Calculated properties

According to PET-OMat-S (machine-learned potential), GaAl3N3Sb (space group Amm2) has a lowest optical phonon at the zone centre (negative if imaginary) of 74.58 cm⁻¹. According to HSE06, L10 CoPt (+1% uniaxial strain along [001]) has a net moment of 1.3 μB/atom. Measurements on unstrained CoPt (P4/mmm) find a net moment of 1.2 μB/atom. According to optB88-vdW, AgGaMn2Te4 (space group I-42m, #121) (remark: not the ground state) has a density of states within about 0.2 eV of the Fermi level of 0.144 states/eV per atom, a spin polarisation near the Fermi level of -4.50 % and a largest spin moment on one atom of 4.205 μB. According to SevenNet-l3i5 (machine-learned potential), tetragonal perovskite potassium metaniobate (+2% uniaxial strain along [001]) has an energy relative to the unstrained cell of 1.144 meV/atom and a uniaxial stress, positive in tension of 1.218 GPa. According to PET-MAD-S 1.6+D3(BJ) (machine-learned potential), MgCd4S2Se3 (space group R3m) (-3% uniaxial strain along [0001]) has a volume of 26 Å³/atom. According to PBEsol, Li2Rb2SeTe (space group Imma, #74) has a static permittivity of 9. At the TASK level, Cl6CsNa2Y (space group R3, #146) (remark: doubtful) shows a hole mass (harmonic mean over directions) of 3.019 m_e. At the r²SCAN level, L12 MnPt3 (+1.6% biaxial strain in the (110) plane, other dimensions held) shows a net moment of 1.2 μB/atom. Experiment gives MnPt3 (Pm-3m) a net moment of 1.01 μB/atom (give or take 0.08, on a bulk sample). At the PBEsol level, AgBaIn2Zn (space group I4mm, #107) (on the lattice of BaMg2AgZn) (remark: without LO-TO splitting) shows a top optical phonon of 147 cm-1. At the PET-OMAD-S (machine-learned potential) level, ordered Hg0.8Zn0.2S (space group I-4m2, #119) (remark: without LO-TO splitting) shows a top optical phonon of 281 cm-1. At the LDA level, CaAu2Al (space group P63/mmc) shows a volume of 19 Å³/atom. According to r²SCAN, IrNbTaV (space group F-43m, #216) (on the lattice of TiTaNbIr) has a lowest optical phonon at the zone centre (negative if imaginary) of 137.1 cm⁻¹. According to PBEsol, TaW7 (space group P4/mmm, #123) has an elastic constant C44 of 141.0 GPa, a Poisson's ratio (Hill average) of 0.293, a longitudinal speed of sound in a polycrystal of 5.142 km/s, a transverse speed of sound in a polycrystal of 2.781 km/s and an elastic Debye temperature of 367.7 K. At the vdW-DF-cx level, Ag2MgS4Sn (space group I-4, #82) shows a volume of 24 Å³/atom. According to HSE06, Al4V2Y (space group I4/mmm, #139) has a density of states within about 0.2 eV of the Fermi level of 0.392 states/eV per atom. According to DD-PBE0, Br4Rb2S (space group I4/mmm, #139) has a theoretical smallest direct gap of 4.510 eV. According to r²SCAN, Cl4CsH2Rb (space group I422, #97) has a lattice constant a of 7.243 Å, a lattice constant c of 8.682 Å, a density of 2.641 g/cm³ and a mean distance to the nearest neighbour of 2.043 Å. At the PBEsol level, Pt2ScY (space group P4/mmm, #123) shows a volume of 19 Å³/atom. According to PET-OMat-S (machine-learned potential), In5B2PSb6 (space group R3m) has an elastic constant C44 of 17.21 GPa, a Poisson's ratio (Hill average) of 0.314, a Vickers hardness (empirical estimate) of 2.913 GPa, a longitudinal speed of sound in a polycrystal of 3.614 km/s, a transverse speed of sound in a polycrystal of 1.881 km/s and an elastic Debye temperature of 202.8 K. According to PET-OMat-S (machine-learned potential), AsNa2Se4Tl (space group I-42m, #121) has a lowest optical phonon at the zone centre (negative if imaginary) of 15.35 cm⁻¹. According to HSE06, MoSnS3Se (space group C2/m) (on the lattice of ZrSnS3Se) has a density of states within about 0.4 eV of the Fermi level of 0.360 states/eV per atom. According to MACE-MPA-0 (machine-learned potential), Cu4HfMgZn2 (space group P4/mmm, #123) has an energy of formation of -0.1 eV/atom. At the vdW-DF3-opt2 level, MgSn (space group Pm-3m, #221) (remark: doubtful) shows a mean Fermi velocity of 12.73 10⁵ m/s. At the revTPSS level, TiMoRu3Co3 (space group P4mm) shows a volume of 13 Å³/atom.